Computed values

Co₂NiCu (space group #11) (+1.5% uniaxial strain along [100]) was studied in PET-OMat-S (machine-learned potential), where its elastic strain energy equals 1.613 meV per atom and its uniaxial stress σ (positive in tension) equals 3.109 GPa.
Within HSE06+D3, CClN (space group #107) (at 4 GPa) (remark: without LO-TO splitting) is found to have a top zone-centre optical mode of 2353 cm⁻¹. In experiments on CClN (Pmmn) at ambient pressure, the highest zone-centre phonon is 2210 cm⁻¹ (polycrystal, 78 K, Raman).
Within PBEsol, BaMoF₆ (space group #148) (+1.12% shear strain between [11-20] and [0001]) is found to have a mean NN distance of 2.030 Å, a shortest F nearest-neighbour distance of 1.955 Å and a longest center-to-vertex distance in the F coordination polyhedron of 1.958 Å.
Within HSE06, TlZn₂I₅ (space group #5) is found to have a theoretical density of 4.499 g cm⁻³, a mean NN distance of 2.691 Å, a unit-cell parameter a of 13.17 Å, a unit cell dimension b of 6.339 Å, a c lattice constant of 8.597 Å and a cell angle beta (conventional cell) of 93.90 degrees.
Within BEEF-vdW, NiOBr (space group #59) is found to have a magnetization M of 0.3 Bohr magnetons per atom.
Within MS-PBEl, CsInBiH (space group P3m1) is found to have a V/N of 35 A^3/atom.
PdCu (space group #59) was studied in MACE-MPA-0 (machine-learned potential), where its isotropic shear modulus μ (Hill approximation) equals 48.03 GPa, its Young's modulus (Voigt–Reuss–Hill average) equals 130.1 GPa, its Poisson's ratio (Hill) equals 0.354, its aggregate compressional wave velocity V_P equals 4.562 km s⁻¹, its v_t (polycrystal) equals 2.170 km s⁻¹ and its θ_D from elastic constants equals 302.7 K.
Within OFR2, Nb₄MoGa (space group #124) is found to have a V/N of 17 A^3/atom.
Sr₂YBiO₂Te₃ (space group #8) (-2.4% biaxial strain in the (001) plane) was studied in HSE06, where its theoretical VBM–CBM gap equals 2.3 eV.
CoBiO (space group R-3m) was studied in SevenNet-0 (machine-learned potential), where its lowest q = 0 optical phonon frequency ν_opt (minus sign if imaginary) equals 27.14 cm⁻¹.
LaTlInAsSe₄ (space group #10) was studied in r²SCAN, where its average distance from the As site to its 6 nearest neighbors equals 2.782 Å.
TiC (space group #194) was studied in MEAM (force field), where its θ_D from elastic constants equals 848.0 K. Measurements on TiC (Fm-3m) find a Debye temperature of 929 K (300 K).